First-principles data

FeS (iron(II) sulfide) [P4/nmm, #129], Sb-for-S substitution, 12.5% Sb
functional: rev-vdW-DF2
unit-cell parameter a: 3.579 Å
lattice parameter c: 5.260 Å
average distance from the dopant site to its 4 nearest neighbors: 2.515 Å
relative change in volume per atom: 6.194 %

NbCl4 (niobium tetrachloride) [C2/m, #12]
functional: PBE+D3(BJ)
unit-cell parameter a: 11.66 Å
lattice parameter b: 6.787 Å
lattice parameter c: 8.158 Å
calculated density: 3.240 g/cc
average distance from each atom to its closest neighbor: 2.375 Å
conventional-cell β: 131.8 deg
experiment: b = 6.838 Å (powder X-ray diffraction, on the paper's own axes), density = 3.2 g/cm³ (monoclinic, 298 K)

MgCo2 [P6_3/mmc, #194]
functional: DFT (PBEsol)
unit-cell parameter a: 4.755 Å
lattice parameter c: 7.752 Å
calculated density: 6.221 g/cc
average distance from each atom to its closest neighbor: 2.484 Å
minimum distance between any two atoms: 2.320 Å
experiment: a = 4.86, c = 7.92 Å (MgZn2 type (C14))

ordered Al1.5Ga0.5O3 [R3, #146], W-for-Al substitution (site 3 of 3), 1 in 12
functional: DFT (PBEsol)
unit-cell parameter a: 4.879 Å
lattice parameter c: 13.20 Å
average distance from the dopant site to its 6 nearest neighbors: 2.073 Å
relative change in volume per atom: 2.588 %

InGaAl2Sb4 [P3m1], Pb substituting for In, 1 in 4
functional: DFT (PBEsol)
unit-cell parameter a: 4.418 Å
lattice parameter c: 14.56 Å
average distance from the dopant site to its 4 nearest neighbors: 2.903 Å
relative change in volume per atom: 1.058 %

ordered Cd0.75Hg0.25S0.5Se0.5 [Cm, #8]
functional: DFT (PBE)
unit-cell parameter a: 15.89 Å
lattice parameter b: 4.305 Å
lattice parameter c: 7.454 Å
calculated density: 5.602 g/cc
average distance from each atom to its closest neighbor: 2.613 Å
conventional-cell β: 117.9 deg

PNbS4 [I-4], W substituting for Nb, 1 in 8
functional: DFT (PBEsol)
unit-cell parameter a: 5.611 Å
lattice parameter c: 9.343 Å
average distance from the dopant site to its 4 nearest neighbors: 2.235 Å
relative change in volume per atom: 0.308 %

Mg2Si (magnesium silicide), slab model of the (110) surface, about 11 Å thick
functional: DFT (PBE)
unit-cell parameter a: 4.497 Å
lattice parameter b: 6.360 Å
average distance from each atom to its closest neighbor: 2.718 Å
thickness d from the bottommost to the topmost atom: 9.107 Å

ordered AlAs0.75P0.25 [P-43m, #215], Sn-for-As substitution, 16.7% Sn
functional: DFT (PBEsol)
unit-cell parameter a: 5.688 Å
average distance from the dopant site to its 4 nearest neighbors: 2.581 Å
relative change in volume per atom: 3.531 %

InSb (indium antimonide) [I-4m2, #119], Sn-for-In substitution, under +1% of biaxial strain in the (001) plane, 25% Sn
functional: DFT (PBEsol)
unit-cell parameter a: 4.658 Å
average distance from the dopant site to its 4 nearest neighbors: 2.895 Å
relative change in volume per atom: 2.479 %

K [Im-3m]
functional: DFT (PBEsol)
remark: doubtful
unit-cell parameter a: 5.212 Å
average distance from each atom to its closest neighbor: 4.513 Å
average distance d_avg from K to the 8 nearest atoms: 4.513 Å
experiment: a = 5.334 Å (bcc)

CeNi2Ge2 [I4/mmm, #139]
functional: DFT (PBEsol)
unit-cell parameter a: 4.082 Å
lattice parameter c: 9.649 Å
experiment: a = 4.154, c = 9.851 Å (X-ray diffraction)

LaBN2 [P-1, #2]
functional: DFT (PBEsol)
unit-cell parameter a: 6.557 Å
lattice parameter b: 6.834 Å
lattice parameter c: 7.761 Å
experiment: a = 6.613, b = 6.87, c = 7.798 Å (diffraction, on the paper's own axes)

ordered In0.75Ga0.25P0.75Sb0.25 [Pm, #6]
functional: DFT (PBEsol)
unit-cell parameter a: 7.268 Å
lattice parameter b: 4.179 Å
lattice parameter c: 7.306 Å

Pt3PdGe2Si2 [Pm, #6], Ga-for-Ge substitution (site 2 of 2), 12.5% Ga
functional: r2SCAN meta-GGA
unit-cell parameter a: 5.689 Å
lattice parameter b: 3.619 Å
lattice parameter c: 6.097 Å
average distance from the dopant site to its 8 nearest neighbors: 2.654 Å
relative change in volume per atom: -0.258 %

ordered Mg0.25Zn0.75O [P-4m2, #115], N-for-O substitution (next to 4 Zn), 1 in 16
functional: DFT (PBEsol)
unit-cell parameter a: 3.210 Å
lattice parameter c: 9.144 Å
average distance from the dopant site to its 4 nearest neighbors: 1.931 Å
relative change in volume per atom: -0.107 %